Simulation summary

AgAsSe2 [R-3m] by PBE0 → theoretical band gap 0.9 eV; vs measured: AgAsSe2 (rocksalt (B1), Fm-3m): band gap 0.9 eV
AgBiP₂S₆ [P1̄, No. 2] by r²SCAN+D4 → formation energy per atom -0.4 eV per atom
zinc-blende InP by HSEsol → unit-cell parameter a 5.852 Å; vs measured: a = 5.87 Å (cubic, single crystal)
α-Hf by revTPSS → V/N 22 A^3/atom; vs measured: volume 22.38 Å³/atom (diffraction)